Within DFT (PBEsol), Ag2BaSb2 (I4/mmm, tetragonal) is found to have a DOS near E_F (about ±0.4 eV) of 0.379 states/eV per atom. CsO2Sc (R-3m, rhombohedral) was studied in LDA+U+SOC, where its effective mass of electrons equals 0.42 m₀. CoCr2 (Fd-3m, cubic) was studied in HSE06 hybrid DFT, where its E_form equals 1.30 eV/atom. dinickel boride (Ni2B) (I4/mcm, tetragonal) was studied in LDA (VWN), where its calculated electronic band gap equals 0.00 eV. As measured, it has a band gap of 0 eV (metallic, no gap). Within SCAN, WC-type molybdenum phosphide is found to have an E_form of -0.65 eV/atom. M'-YTaO4 (P2/c) was studied in SCAN (remark: doubtful: it includes the strain energy of another functional's geometry), where its E_form equals -3.62 eV/atom. As measured, it has a formation enthalpy of -2067 kJ/mol (M' monoclinic, powder, 298 K, oxide melt solution calorimetry with literature oxide enthalpies). Within r2SCAN meta-GGA, OPb3Sn (Pm-3m, cubic) is found to have an E_form of -0.30 eV/atom. Pb3Se4Sn (Pmm2, orthorhombic) was studied in r2SCAN meta-GGA, where its E_form equals -0.61 eV/atom. Within MACE-MPA-0 (machine-learned potential), Bi2Ru3Ti2 (R3m, rhombohedral) is found to have an E_form of -0.20 eV/atom. CoMnSi (Pnma, orthorhombic) was studied in DFT-LDA, where its DOS near E_F (about ±0.4 eV) equals 0.835 states/eV per atom, its degree of spin polarisation around E_F equals -10.60 % and its maximum local spin moment equals 2.611 Bohr magnetons. When it is measured, the ordered moment is 2.2 μB (for Mn, roughly, in the non-collinear state). IO2SrY (I4mm, tetragonal) was studied in MACE-MPA-0 (machine-learned potential), where its atomic volume equals 23.3 Å³ per atom. Within DFT (PBEsol), AgAu2Bi2In (P-4m2, tetragonal) is found to have an atomic volume of 24.7 Å³ per atom.